Computed values

At the SCAN level, monoclinic ordered MoSi0.5Ge1.5 in No. 8 (remark: doubtful: the average over energy may be far from the value at the Fermi level itself, and can even change the other way) shows a density of states within about 0.2 eV of the Fermi energy of 0.119 states/eV per atom.
At the BEEF-vdW level, Y2Pt2Ag in Immm (remark: doubtful: it relaxed to a cell whose proportions differ from the given one's by over 8%) shows a formation energy of -0.93 eV atom⁻¹.
According to r2SCAN+D3(BJ), trigonal Ca2Al2S2Se3 in No. 164 has a lowest Γ-point phonon frequency excluding acoustic modes (imaginary reported as negative) of 40.48 1/cm.
According to r2SCAN, monoclinic ordered SrMg1.5Cd0.5InSn in No. 5 has a longitudinal wave velocity of the polycrystalline aggregate of 4.066 km s⁻¹, a S-wave velocity of the polycrystalline material of 2.437 km s⁻¹ and a Debye temperature from elastic constants of 265.1 K.
According to EAM (force field), rhombohedral intermetallic W4Mo3 in No. 160 has a C44 of 145.5 GPa, a ν_VRH of 0.291, a longitudinal wave velocity of the polycrystalline aggregate of 5.622 km s⁻¹, a S-wave velocity of the polycrystalline material of 3.050 km s⁻¹ and a Debye temperature from elastic constants of 403.1 K.
According to LDA, trigonal iron gallium sulfide (Fe2Ga2S5) in No. 164 (+2.4% uniaxial strain along [11-20]) (remark: not the ground state) has a theoretical band-gap energy of 0.00 eV.
According to r2SCAN, Mg5ZnO6 in P-3m1 (+0.75% biaxial strain in the (0001) plane) has a mean phonon thermal conductivity κ_ph at a temperature of 300 K of 14.34 W m⁻¹ K⁻¹, a phonon thermal conductivity perpendicular to the c-axis at 300 K of 17.10 W m⁻¹ K⁻¹, a κ_L along the c axis at 300 K of 8.817 W m⁻¹ K⁻¹ and a mean κ_lat of the monoisotopic crystal at T = 300 K of 15.09 W m⁻¹ K⁻¹.
At the rigid-ion Morse (force field) level, tetragonal TiGeO4 in No. 119 shows a lowest Γ-point phonon frequency excluding acoustic modes (imaginary reported as negative) of 249.8 1/cm.
At the BEEF-vdW level, Ag2ZnGa in Cmmm shows an average volume per atom of 17.7 A^3/atom.
According to Stillinger-Weber (force field), orthorhombic ordered Hg0.4Zn0.6S0.4Te0.6 in No. 44 (-2% uniaxial strain along [100]) (remark: without LO-TO splitting) has an ω_max(Γ) of 421 1/cm.
According to r2SCAN, monoclinic ordered Sr0.75Ca0.25Se2 in No. 3 has a formation energy of -1.52 eV atom⁻¹.
According to r2SCAN+D3(BJ), orthorhombic magnesium zinc selenide (MgZn2Se3) in No. 36 (remark: doubtful: it includes the strain energy of another functional's geometry) has a formation energy of -1.03 eV atom⁻¹.
According to HSE06, Zr3MoIn2C2 in P3m1 has a formation energy of -0.65 eV atom⁻¹.
At the r2SCAN level, rhombohedral AlBiSbInO6 in No. 146 (at 2 GPa) shows a lowest Γ-point phonon frequency excluding acoustic modes (imaginary reported as negative) of 83.89 1/cm, a mean high-frequency relative permittivity of 4.949, a static refractive index n(0) averaged over directions of 2.225 and a Δn (n_e − n_o) of -0.081.
According to r2SCAN, wolframite-type MgWO4 in No. 13 (remark: without LO-TO splitting) has an ω_max(Γ) of 921 1/cm. In experiments on it, the highest zone-centre phonon is 917 cm⁻¹ (Raman spectroscopy).
According to PBEsol, BaOs2O6 in P-31m has a lowest Γ-point phonon frequency excluding acoustic modes (imaginary reported as negative) of 54.36 1/cm.
According to HSE06, monoclinic PbSi3C3Sn in No. 6 (+2% biaxial strain in the (001) plane, other dimensions held) has a density of states within about 0.2 eV of the Fermi energy of 0.236 states/eV per atom, a strain energy per atom of 10.63 meV atom⁻¹ and a ⟨σ_∥⟩ (tension positive) of 5.191 GPa.
At the r2SCAN level, triclinic MgGa2Se3Te in No. 1 (+1.5% uniaxial strain along [010], other dimensions held) shows a low-frequency dielectric constant of 9.2.
According to mBEEF, tetragonal Ag2AuTlTiO4 in No. 111 has an electron effective mass m* of 0.71 m_e.
At the r2SCAN level, orthorhombic ordered Cd0.25Mg0.75Se0.25Te0.75 in No. 38 shows a lowest Γ-point phonon frequency excluding acoustic modes (imaginary reported as negative) of 37.55 1/cm.
At the SCAN level, cubic lanthanum ruthenium antimonide (La3RuSb) in No. 221 shows a formation energy of -0.66 eV atom⁻¹.
According to PET-OMat-S (machine-learned potential), trigonal Cd2SnS2Se in No. 156 has a Voigt–Reuss–Hill shear modulus of 24.26 GPa, a VRH Young's modulus of 63.84 GPa, a C11 of 87.75 GPa, a C12 of 43.46 GPa, a C13 of 40.92 GPa and a C33 of 93.18 GPa.
According to PET-OMAD-S (machine-learned potential), tetragonal BaSb2O6 in No. 123 (remark: without LO-TO splitting) has an ω_max(Γ) of 860 1/cm.
According to r2SCAN, trigonal intermetallic CaScCo2Pb2 in No. 164 has a density of states within about 0.2 eV of the Fermi energy of 0.679 states/eV per atom.